DFT (PBEsol) run on NaLi5O6 in Cm, No. 8 finished: ε∞ (isotropic average) = 2.844, directionally averaged long-wavelength refractive index = 1.687
SevenNet-l3i5 (machine-learned potential) run on MgV2Te4 in C2/m (remark: without LO-TO splitting) finished: top zone-centre optical mode = 226 cm-1
mBEEF run on TaPd2 in C2/m, No. 12 finished: density of states within about 0.4 eV of the Fermi energy = 0.556 states/eV per atom
DFT (r2SCAN) run on cubic inverse perovskite Ca3GeO, +0.75% uniaxial strain along [001] finished: energy relative to the unstrained structure = 0.479 meV/atom, tension-positive uniaxial stress = 0.971 GPa
optPBE-vdW run on ordered Ba2Si0.5Ge0.5S2Se2 in Pm, No. 6, +0.75% uniaxial strain along [010] finished: theoretical energy band gap = 2.18 eV
hybrid DFT (HSE06) run on ScMn2Si2 in I4/mmm (remark: doubtful; without LO-TO splitting) finished: top zone-centre optical mode = 497 cm-1
TM run on BaMg3O4 in Cmmm, No. 65 finished: average volume per atom = 12.3 A^3/atom
DFT (r2SCAN) run on Ba2AsTaO6 in Fm-3m, No. 225 finished: effective mass of electrons = 0.69 m₀
MACE-MPA-0 (machine-learned potential) run on WPtCd in P4/nmm, No. 129, +3% biaxial strain in the (001) plane, other dimensions held finished: energy relative to the unstrained structure = 30.12 meV/atom, ⟨σ∥⟩ (tension positive) = 8.264 GPa
DFT (r2SCAN) run on Ca2Rh3Ni2B4 in Fmmm, No. 69 finished: room-temperature resistivity = 21.9 μΩ-cm
HSE06+D3(BJ) run on NiTe in R-3m, No. 166, -2% uniaxial strain along [1-100] finished: average volume per atom = 19.0 A^3/atom; vs measured: unstrained NiTe (P63/mmc): volume = 18.45 Å³/atom (diffraction)
DFT (PBEsol) run on CsSeO4 in P-1, No. 2 finished: bulk modulus B0 = 10 GPa
hybrid DFT (HSE06) run on K2TlCl3 in Immm, +0.5% biaxial strain in the (100) plane finished: average volume per atom = 33.0 A^3/atom
DFT (r2SCAN) run on HfTa3Rh4 in Cm, No. 8, +0.8% biaxial strain in the (001) plane finished: density of states within about 0.2 eV of the Fermi energy = 0.770 states/eV per atom
hybrid DFT (HSE06) run on RbTl2NbSe4 in I-42m finished: average volume per atom = 33.7 A^3/atom
GW (G₀W₀@HSE06) run on ordered In0.5Ga0.375Al0.125As in P-4m2, No. 115 finished: theoretical energy band gap = 1.07 eV
hybrid DFT (HSE06) run on Mn2CoAl in F-43m, No. 216, +4.5% shear strain between [110] and [001] (remark: doubtful: the run may have ended in a false, metastable or unconverged electronic or spin state) finished: net spin moment = 2.12 μB per atom; vs measured: unstrained Mn2CoAl (F-43m): saturation moment per atom = 0.5 μB (polycrystal, 5 K, SQUID magnetometry)
optPBE-vdW run on Ta4RhAu3 in I4/mmm finished: average volume per atom = 17.2 A^3/atom
hybrid DFT (HSE06) run on In7N3As3Sb in Imm2, No. 44 finished: average volume per atom = 22.8 A^3/atom
hybrid DFT (HSE06) run on LiCd2InTe4 in I-42m, No. 121 finished: average volume per atom = 34.2 A^3/atom
DFT (PBEsol) run on NiAl4Ga in P4/mmm, No. 123, on the lattice of NiAl4Si finished: density of states within about 0.2 eV of the Fermi energy = 0.249 states/eV per atom
PET-OMat-S (machine-learned potential) run on Al3BAs2P2 in Fmm2 finished: bulk modulus B0 = 87 GPa
DFT-LDA run on MgAl2B6 in P6/mmm finished: density of states within about 0.2 eV of the Fermi energy = 0.093 states/eV per atom
DSH run on AsSeCl in P3m1, No. 156, at 3 GPa finished: theoretical minimum direct band gap = 1.614 eV
DFT (PBEsol) run on TiNbAl in P63/mmc, No. 194, +3.6% shear strain between [11-20] and [1-100] finished: minimum optical phonon frequency ω_min at the Γ point (imaginary modes negative) = 115.4 cm-1
r2SCAN-L run on CoBiS in Pmn21, No. 31, +2.25% biaxial strain in the (010) plane finished: density of states within about 0.2 eV of the Fermi energy = 0.302 states/eV per atom, energy relative to the unstrained structure = 8.995 meV/atom, ⟨σ∥⟩ (tension positive) = 3.674 GPa
hybrid DFT (HSE06) run on YScGa2N4 in P4/mmm, No. 123 finished: minimum optical phonon frequency ω_min at the Γ point (imaginary modes negative) = -214.9 cm-1
DFT-LDA run on TiAuZnGa in Pmmm finished: density of states within about 0.2 eV of the Fermi energy = 0.574 states/eV per atom, mean Fermi speed = 4.428 10⁵ m/s
DFT (r2SCAN) run on K2MgZnSTe2 in Cm, No. 8 finished: lattice constant a = 13.95 Å, lattice constant b = 4.404 Å, length of lattice vector c = 8.217 Å, volumetric mass density = 3.502 g/cc, avg. NN distance rNN = 2.677 Å, lattice parameter β (conventional cell) = 121.2 degrees
HISS run on ordered Ga0.2Al0.8N in I-4, No. 82 finished: θD from the mean sound velocity = 886.8 K
HISS run on SrMgAl4 in P6/mmm, No. 191, -1% uniaxial strain along [11-20] finished: minimum optical phonon frequency ω_min at the Γ point (imaginary modes negative) = 93.38 cm-1
DFT (PBEsol) run on Sr2IrGe in R3m, No. 160 finished: average volume per atom = 32.0 A^3/atom